CdZn$_2$O$_3$ in P6$_3$mc, hexagonal / r²SCAN / volume: 13 Å3/atom
6H-germanium carbide, initial space group P63mc / GFN1-xTB (tight binding) / volume: 12 Å3/atom
TiMoCN in R3m, rhombohedral / LDA / volume: 10 Å3/atom
ReTi3S8 in P-6m2, P = 0.5 GPa / vdW-DF / volume: 21 Å3/atom
wurtzite CdSe in P63mc / PET-OMAD-S (machine-learned potential) / volume: 28 Å3/atom [experiment: volume 28.05 Å³/atom (diffraction)]
HfGeSi$_4$N$_8$ in I$\bar{4}$, tetragonal, uniaxial [001] strain of +1% / GGA-PBEsol / volume: 11 Å3/atom
ordered Mg$_{0.5}$Zn$_{0.5}$ZrO$_3$ in Cm, monoclinic / rigid-ion Morse (force field) / volume: 11 Å3/atom
In3Bi in Fm-3m / r²SCAN / volume: 29 Å3/atom
Ga$_2$AlAsSb$_2$ in P3m1, trigonal / r²SCAN / volume: 27 Å3/atom
YBCO (YBa2Cu3O7), -1.5% biaxial strain in the (010) plane / SevenNet-0 (machine-learned potential) / volume: 13 Å3/atom [experiment: unstrained YBa2Cu3O7 (Pmmm): volume 13.33 Å³/atom (diffraction)]
PbTi2SnO6 in P4/mmm / SevenNet-0 (machine-learned potential) / volume: 12 Å3/atom
Pb$_2$Bi$_2$Te$_5$ in Cm, monoclinic / PET-MAD-S 1.6 (machine-learned potential) / volume: 37 Å3/atom
titanium(IV) selenide in P4$_2$/nmc, tetragonal / GFN1-xTB (tight binding) (remark: doubtful) / volume: 20 Å3/atom [experiment: TiSe2 (P-3m1): volume 21.60 Å³/atom (diffraction)]
CuRhAl$_2$ in P4/mmm, tetragonal / GGA-PBEsol / volume: 13 Å3/atom
LaInN$_2$ in P4/mmm, tetragonal, under 12 GPa pressure / r²SCAN / volume: 15 Å3/atom
B1 yttrium monobismuthide / MACE-MPA-0 (machine-learned potential) / volume: 32 Å3/atom
KEuHfCrO6 in F-43m / PET-OMat-S (machine-learned potential) / volume: 13 Å3/atom
EuIr$_4$In$_2$Si$_4$ in I$\bar{4}$2m, tetragonal / PBE+U / volume: 18 Å3/atom
shandite-type Rh$_3$Pb$_2$S$_2$ / MACE-MPA-0 (machine-learned potential) / volume: 19 Å3/atom
NiAs-type aluminum monophosphide, (0001) biaxial strain, ε = -0.5% / GGA-PBE / volume: 16 Å3/atom
ordered Zr$_{0.75}$Hf$_{0.25}$O$_2$ in R$\bar{3}$m, rhombohedral / PET-OMat-S (machine-learned potential) / volume: 11 Å3/atom
Mg6ZnO7 in R-3m / PET-MAD-S 1.6+D3(BJ) (machine-learned potential) / volume: 9 Å3/atom
α-Bi$_2$SeO$_5$ / PBE+D3(BJ) / volume: 16 Å3/atom [experiment: volume 15.91 Å³/atom (293 K, diffraction)]
FePt$_2$Ni in P4/mmm, tetragonal / PET-OMat-S (machine-learned potential) / volume: 13 Å3/atom